DFT results

Within PBEsol, Ca3PtO4 in I4/mmm is found to have a volume per atom of 13.3 Å³/atom.
tetragonal Bi2O2Se in I4/mmm was studied in SCAN, where its volume per atom equals 18.5 Å³/atom. Experimentally, it has a volume of 18.49 Å³/atom (diffraction).
triclinic Ag2GaBSSe3 in P1 was studied in MACE-MPA-0 (machine-learned potential), where its volume per atom equals 21.9 Å³/atom.
Within PBEsol, Ba2SrPd6Sn3 in C2/m is found to have an average distance between Ba and its 14 nearest neighbours of 3.552 angstrom and an average distance between Sr and its 14 nearest neighbours of 3.541 angstrom.
cubic TiCuZnAl in F-43m was studied in HSE06, where its E_f equals -0.17 eV/atom.
Within PBEsol, tetragonal SrAuSi in I-4m2 is found to have a C33 of 132.1 GPa, a C44 of 27.06 GPa, a direction-averaged Drude plasma frequency of 3.096 eV, an in-plane Drude plasma frequency of 2.912 eV, a free-carrier plasma energy in the c direction of 3.435 eV and an orientationally averaged ρλ figure of merit of 22.53 10⁻¹⁶ Ω m².
orthorhombic ordered CdS0.4Te0.6 in Imm2 was studied in Stillinger-Weber (force field), where its lowest optical-branch frequency at the BZ center (negative for an imaginary mode) equals 51.32 1/cm.
orthorhombic Zn3Se2S in Cmc21 was studied in r2SCAN, where its mean phonon thermal conductivity κph at a temperature of 300 K equals 13.85 W/(m K) and its κl,avg (300 K, no isotope scattering) equals 14.47 W/(m K).
tetragonal CoNiP in P4/nmm was studied in r2SCAN, where its theoretical band gap equals 0.00 eV.
Within LDA (VWN), tetragonal ordered AlP0.75As0.25 in P-4m2 is found to have a directionally averaged hole effective mass (harmonic mean) of 0.327 m0.
B11 TiAg in P4/nmm (+0.8% uniaxial deformation along [110]) was studied in EAM (force field), where its lowest optical-branch frequency at the BZ center (negative for an imaginary mode) equals 82.52 1/cm.
Within vdW-DF2, Li4SrN2 in I41/amd is found to have an effective mass of electrons of 0.28 m0.
Within HISS, tetragonal Zr2TiSn in P4/mmm (remark: doubtful: the cell and its end members may not have kept one structure) is found to have a ΔE_mix vs. Pm-3m Ti3Sn and Pm-3m Zr3Sn of 22.77 meV atom⁻¹.
tetragonal AgCuZnGeTe4 in I-4 (ε_biax = -1.5% in the (001) plane) was studied in MACE-MPA-0 (machine-learned potential), where its lowest optical-branch frequency at the BZ center (negative for an imaginary mode) equals 37.12 1/cm.
Within PBEsol, In4Al3As2Sb5 in R3m is found to have an E_f of -0.11 eV/atom.
NiGaAs in F-43m was studied in HSE06, where its theoretical band gap equals 0.00 eV.
trigonal RuSeF in P3m1 was studied in rVV10, where its volume per atom equals 16.8 Å³/atom.
Within r2SCANh+SOC, monoclinic ordered HgSe0.5S0.5 in C2/m is found to have a theoretical Eg^dir of 1.038 eV.
tetragonal ordered Zr0.5Hf0.5Ga3 in P4/mmm was studied in MS2 (remark: doubtful), where its density of states within about 0.2 eV of the Fermi energy equals 0.469 states/eV per atom.
monoclinic K2AuCuTe2 in C2/m was studied in LDA, where its directionally averaged hole effective mass (harmonic mean) equals 0.357 m0.
Ba2SrPbTe3S in Pm was studied in r2SCAN (remark: doubtful), where its directionally averaged hole effective mass (harmonic mean) equals 0.649 m0.
Within PBEsol, trigonal ordered Sn0.5Ge0.5 in P-3m1 is found to have a lowest optical-branch frequency at the BZ center (negative for an imaginary mode) of 32.86 1/cm, a ρph(300 K) in the ab plane of 51.58 μΩ·cm, a phonon-limited resistivity along the c axis at 300 K of 137.6 μΩ·cm, an e-ph coupling constant of 0.449 and an electron mean free path at 300 K of 7.261 nm.
orthorhombic Hf2VN3 in Immm was studied in r2SCAN (remark: without LO-TO splitting), where its highest Γ-point phonon frequency equals 570 1/cm.
orthorhombic Ti2NbAl5 in Pmmm was studied in PBEsol, where its ΘD (elastic) equals 579.9 K.
Within PBEsol, trigonal TiV2Si2C5 in P3m1 is found to have a density of states within about 0.2 eV of the Fermi energy of 0.488 states/eV per atom, a G_Hill of 76.40 GPa, an aggregate Young's modulus Y (VRH) of 204.1 GPa, a C11 of 354.4 GPa, a C12 of 128.5 GPa and a C13 of 130.4 GPa.
Within r2SCAN+SOC, orthorhombic Nb2WCN2 in Amm2 is found to have an E_f of -0.75 eV/atom.
Within TPSS, rhombohedral SbGa2Al2N5 in R3m is found to have a theoretical band gap of 0.00 eV.
orthorhombic Hg3ZnSeTe3 in Pmm2 (ε_biax = +1.6% in the (001) plane) was studied in HISS, where its theoretical band gap equals 0.62 eV.
monoclinic Cu2Ga2SO3 in Cm (at the lattice parameters of Cu2In2SO3) was studied in SevenNet-0 (machine-learned potential) (remark: without LO-TO splitting), where its highest Γ-point phonon frequency equals 621 1/cm.
hexagonal WMoCrC3 in P-6 was studied in RPA@r2SCAN, where its E_f equals -0.09 eV/atom.
Within OFR2, orthorhombic Ti3VC3N in Amm2 (remark: doubtful: it includes the strain energy of another functional's geometry) is found to have an E_f of -1.18 eV/atom.
cubic MgCdIn4O8 in F-43m was studied in SCAN (remark: doubtful: it includes the strain energy of another functional's geometry), where its E_f equals -1.93 eV/atom.